TiSe2 (001) [Fd-3m, No. 227], 12.6 Å film by optB88-vdW -> calculated band-gap energy 0.00 eV; vs experiment: bulk TiSe2 (1T, normal state (1x1x1), P-3m1): band gap 0.08 eV (300 K, ARPES)
TaPd8 [I4/mmm, No. 139] by EAM (force field) -> average volume per atom 15.1 Å³ per atom
Sn4GeSe10 [P-3m1, No. 164], vanadium at the Sn position (site 2 of 2), 1 in 12 by LDA -> calculated energy of the lowest unoccupied state relative to the highest occupied state 0.000 eV
Mn2Fe2Co3 [I4/mmm] by PBEsol+DMFT -> maximum long-time d-shell magnetic moment in the paramagnetic phase 2.065 μB, maximum instantaneous local moment of a d shell 2.522 μB
Zr4NbAu3 [P4/mmm, No. 123], W at the Nb position (W_Nb), 1 in 4 by GGA-PBEsol -> density of states within about 0.4 eV of the Fermi energy 1.066 states/eV per atom
Ba2LaRuO6 [R-3, No. 148], F at the O position (F_O), 1 in 18 by HISS (remark: not the ground state) -> calculated energy of the lowest unoccupied state relative to the highest occupied state 1.069 eV, total spin moment per cell 8 μB, highest spin moment of any atom 2.019 μB
Sc2FeAg [P4/mmm, No. 123], neutral Ag interstitial (Ag_i), 32-atom cell, from the pure elements by r²SCAN -> E_form 2.65 eV
Pd2Au4In3, (001)-oriented film, about 8 Å thick (on the ordered crystal's own axes), with Ga for the outermost In by r²SCAN -> electron work function 4.75 eV
GaAl3As4 [Cm, No. 8] by DSH -> calculated widest gap in the density of states around EF 2.172 eV, calculated energy of the lowest unoccupied state relative to the highest occupied state 2.172 eV; vs experiment: Ga0.25Al0.75As (alloy, F-43m): band gap 2.0 eV (300 K, indirect, Schottky barrier photoresponse)
Y5P4Sb [R-3m, No. 166] by r²SCAN -> density of states within about 0.2 eV of the Fermi energy 0.136 states/eV per atom
TaW4Mo5 [P4/mmm], (101) surface, 6.2 Å film by r²SCAN -> electron work function 3.84 eV
Ta2NbSe3 [R32, No. 155] by SevenNet-l3i5 (machine-learned potential) -> maximum zone-centre vibrational frequency of the computational cell 170.6 cm⁻¹
K2NaSbO4 (100) [I-4, No. 82], 6.1 Å film by LDA -> E_vac − E_CBM 2.90 eV
NaLi2LaP2 (11-20) [P-3m1, No. 164], 10.7 Å film by HSE -> ⟨dNN⟩ 2.620 Å, separation of the film's two opposite outermost atomic planes 8.983 Å, shortest interatomic distance 2.449 Å
Mg2Y [I4_1/amd, No. 141] by r²SCAN -> a-axis length 4.784 Å, unit cell dimension c 27.53 Å
K2O6IBr [R3m] by SevenNet-0 (machine-learned potential) -> elastic stiffness constant C44 7.62 GPa, maximum zone-centre vibrational frequency of the computational cell 784.3 cm⁻¹, polycrystalline Poisson's ratio ν (Hill average) 0.294, longitudinal wave velocity of the polycrystalline aggregate 2.997 km s⁻¹, aggregate shear-wave velocity VS 1.618 km s⁻¹, Debye temperature from elastic constants 201.9 K
Y3PtPd2In3 (10-10) [P-62m, No. 189], 13.1 Å film by GGA-PBEsol (remark: doubtful) -> density of states within about 0.2 eV of the Fermi energy 0.719 states/eV per atom
Sr2PdAuIn4 (010) [Amm2, No. 38], 11.4 Å film by rev-vdW-DF2 (remark: doubtful: it includes the strain energy of another functional's geometry) -> surface energy per unit area 0.92 J/m2
Mg2YPt9 [P4/mmm, No. 123], Cu at the Mg position (Cu_Mg), 1 in 4 by GGA-PBEsol -> substitution energy 2.11 eV
Fr2AsP2 [Fmmm], neutral Fr vacancy (8-fold site), 30-atom cell by HSE -> calculated widest gap in the density of states around EF 0.987 eV, total spin moment per cell 1 μB, highest spin moment of any atom 0.058 μB
RuSn2 [I4/mcm, No. 140], Fe at the Ru position (Fe_Ru), 1 in 8 by HSE -> density of states within about 0.4 eV of the Fermi energy 0.397 states/eV per atom, near-EF spin polarization -8.31 %, total spin moment per cell 3.491 μB, highest spin moment of any atom 3.007 μB
AgBS2 [C2/c] by LDA (remark: doubtful: it includes the strain energy of another functional's geometry) -> formation enthalpy -0.33 eV/atom
Ta2WMoC4 [P3m1, No. 156], neutral vacant C site (Vac_C) (next to 3 Mo and 3 Ta), 32-atom cell, from the pure elements by r²SCAN -> E_form 1.49 eV
Ba3YFe2O9 [P-3m1, No. 164], neutral vacant Ba site (Vac_Ba) (site 2 of 2), 30-atom cell by GGA-PBEsol -> density of states within about 0.4 eV of the Fermi energy 0.260 states/eV per atom, near-EF spin polarization -43.08 %, total spin moment per cell 12 μB, highest spin moment of any atom 2.165 μB
Li3PrSb2 [P-3m1, No. 164] by MS-B86bl -> density of states within about 0.2 eV of the Fermi energy 0.689 states/eV per atom, near-EF spin polarization 96.32 %, highest spin moment of any atom 1.986 μB
Tl2ReCl2Br4 (110) [C2/m, No. 12], 11.5 Å film by SCAN+rVV10 (remark: not the ground state; doubtful: it includes the strain energy of another functional's geometry) -> surface energy per unit area 0.13 J/m2
BaH2O7Br2 [C2/c, No. 15], I at the Br position (I_Br), 1 in 4 by HISS -> calculated widest gap in the density of states around EF 6.668 eV, calculated energy of the lowest unoccupied state relative to the highest occupied state 6.668 eV
CaCu2S2 [P-3m1], (11-20) surface, 11.5 Å film by HSE -> surface energy per unit area 0.61 J/m2
Cs2CeCl6 (0001) [P-3m1, No. 164], 18.0 Å film by HSE -> calculated lowest direct bandgap 3.393 eV
Mg2Zn3S3Te2 [R3m, No. 160], neutral Zn interstitial (Zn_i), 30-atom cell by HSE -> greatest distance moved by any host atom 0.250 Å
cubic Cu3N, Na at the Cu position (Na_Cu), 1 in 24 by OFR2 (remark: doubtful: it includes the strain energy of another functional's geometry) -> substitution energy -0.19 eV
Mg3NiPd2Ga3 [P-62m, No. 189] by r2SCAN+rVV10 (remark: doubtful: it includes the strain energy of another functional's geometry) -> excess enthalpy over a mechanical mixture of P-62m MgPdGa and P-62m MgNiGa -20.91 meV per atom